First-principles data

double perovskite WCdBa2O6
functional: PBEsol+D3(BJ)
remark: without LO-TO splitting
highest zone-center phonon frequency: 854 cm-1
expt.: highest zone-centre phonon = 845 cm⁻¹ (powder, Raman)

ZnCuPtSr (R3m, rhombohedral), uniaxial strain ε = +0.8% along [1-100]
functional: PET-OMat-S (machine-learned potential)
remark: without LO-TO splitting
highest zone-center phonon frequency: 211 cm-1

SnGe4Si (Imm2, orthorhombic), under 4.5 GPa
functional: DFT (PBEsol)
remark: without LO-TO splitting
highest zone-center phonon frequency: 388 cm-1

SnZnP2 (P-4m2, tetragonal), under 2 GPa
functional: DFT (PBEsol)
remark: without LO-TO splitting
highest zone-center phonon frequency: 340 cm-1

InCsBr3 (Imm2, orthorhombic), -4.5% biaxial strain in (001), no Poisson relaxation
functional: DFT (r2SCAN)
remark: without LO-TO splitting
highest zone-center phonon frequency: 238 cm-1

Mg4Al (I4/m)
functional: DFT (PBEsol)
remark: without LO-TO splitting
highest zone-center phonon frequency: 254 cm-1

ZnMg2BN3 (P6_3/mmc, hexagonal)
functional: PET-OMat-S (machine-learned potential)
remark: without LO-TO splitting
highest zone-center phonon frequency: 1830 cm-1

InAu4Sc (Cmmm, orthorhombic)
functional: PET-OMat-S (machine-learned potential)
remark: without LO-TO splitting
highest zone-center phonon frequency: 204 cm-1